DFT results

* trigonal Ba1 P2 Pd2 Sr1 (No. 164): PET-OMat-S (machine-learned potential) energy of formation -0.97 eV/atom
* orthorhombic Ba1 Cu2 O3 (No. 65): r2SCAN-L volume 15.0 Å³/atom
* cubic Ba2 Mn1 O6 Te1 (No. 225): r2SCAN (remark: not the ground state; doubtful: two programs disagree under PBEsol) mean distance to the nearest neighbour 2.160 Å, mean distance from the Mn site to its 4 nearest neighbours 2.167 Å
* trigonal Ca1 F6 Na1 Sc1 (No. 143): r2SCAN (remark: without LO-TO splitting) top optical phonon 457 cm-1
* trigonal Ga1 Ge1 P1 (No. 156), strained +1.5% in shear between [0001] and [11-20]: PBEsol (remark: without LO-TO splitting) top optical phonon 369 cm-1
* monoclinic As3 B2 Ga2 Sb1 (No. 8): HSE06 hole mass (harmonic mean over directions) 0.172 m_e
* Ba2Sr2Mg4Si3Ge (I4mm): GAM energy of formation -0.03 eV/atom
* monoclinic In3 Sb1 Te2 (No. 12): PBEsol computed band gap 0.00 eV
* orthorhombic Au5 Ti1 (No. 65), under 10 GPa pressure: r2SCAN (remark: without LO-TO splitting) top optical phonon 229 cm-1
* hexagonal Ca1 Li1 P1 (No. 194): MACE-MPA-0 (machine-learned potential) elastic constant C44 34.46 GPa, Poisson's ratio (Hill average) 0.194, longitudinal speed of sound in a polycrystal 6.448 km/s, transverse speed of sound in a polycrystal 3.975 km/s, elastic Debye temperature 486.6 K
* rhombohedral Ag2 In1 Sb2 Sn1 (No. 160): r2SCAN lowest optical phonon at the zone centre (negative if imaginary) 33.26 cm⁻¹
* TiPdAuIn (F-43m): BEEF-vdW computed band gap 0.00 eV
* monoclinic Mn1 O2 Se2 Sr2 Zn1 (No. 8): HSEsol volume 20.5 Å³/atom
* trigonal As2 In3 P1 (No. 156): LDA computed band gap 0.00 eV; vs measured: As2 In3 P1 (alloy, F-43m): band gap = 0.7 eV (0 K, transmission edge and photoluminescence)
* RbKLi2Se2 (P4mm): PBEsol elastic constant C13 16.54 GPa, elastic constant C33 35.01 GPa, elastic constant C44 11.98 GPa, Poisson's ratio (Hill average) 0.249, longitudinal speed of sound in a polycrystal 3.664 km/s, transverse speed of sound in a polycrystal 2.118 km/s
* tetragonal Gd1 S1 Sn1 (No. 129): optB86b-vdW+U net moment 2.37 μB/atom
* L11 PtCu, +4.5% biaxial strain in (11-20), no Poisson relaxation: r2SCAN (remark: without LO-TO splitting) top optical phonon 175 cm-1
* orthorhombic Be2 N3 P1 (No. 36): evGW0@r2SCAN computed band gap 6.86 eV
* tetragonal Ru1 Si1 Y2 (No. 123): LDA volume 19.4 Å³/atom
* Li2MgCdBiSb (Pmm2), +3.6% shear strain between [001] and [100]: PET-MAD-S 1.6 (machine-learned potential) lowest optical phonon at the zone centre (negative if imaginary) 54.08 cm⁻¹
* orthorhombic Al3 Ta1 Ti2 (No. 65): HISS (remark: without LO-TO splitting) top optical phonon 340 cm-1
* triclinic Al2 Ca1 Cd2 Se6 (No. 1): r2SCAN hole mass (harmonic mean over directions) 1.270 m_e
* monoclinic Ag1 Bi1 In2 Ni1 Sb1 (No. 5), under 8 GPa pressure: HSE06 volume 20.1 Å³/atom
* trigonal S2 Se4 Si1 Sn2 (No. 156), lattice parameters set to Sn2GeS2Se4 values: HISS computed smallest direct gap 1.673 eV
* tetragonal Ba1 Cu2 S4 Si1 (No. 121), lattice parameters set to SrCu2SiS4 values: mTASK computed band gap 2.28 eV
* orthorhombic Pd2 V1 W1 (No. 65): PBEsol (remark: without LO-TO splitting) top optical phonon 256 cm-1
* orthorhombic In3 Nb5 (No. 65): PET-MAD-S 1.6 (machine-learned potential) volume 19.2 Å³/atom
* monoclinic Cu1 Mg1 Na1 Se2 (No. 13): PBEsol (remark: doubtful: two programs disagree under PBEsol) lowest optical phonon at the zone centre (negative if imaginary) -26.00 cm⁻¹
* cubic Ga1 Hg1 Ir1 Rh1 (No. 216): vdW-DF2 lowest optical phonon at the zone centre (negative if imaginary) 79.79 cm⁻¹
* rhombohedral Cd1 Mg2 Se5 Zn2 (No. 160), +1% isotropic strain within the (0001) plane: PBEsol (remark: without LO-TO splitting) top optical phonon 312 cm-1
* rhombohedral Al1 Lu2 O6 Y1 (No. 148): PBEsol hole mass (harmonic mean over directions) 2.023 m_e, shear modulus (Hill average) 74.21 GPa, Young's modulus (Hill average) 189.9 GPa, elastic constant C11 330.4 GPa, elastic constant C12 127.0 GPa, elastic constant C13 56.31 GPa
* orthorhombic Ga1 N5 Sc4 (No. 71): PBEsol energy of formation -1.65 eV/atom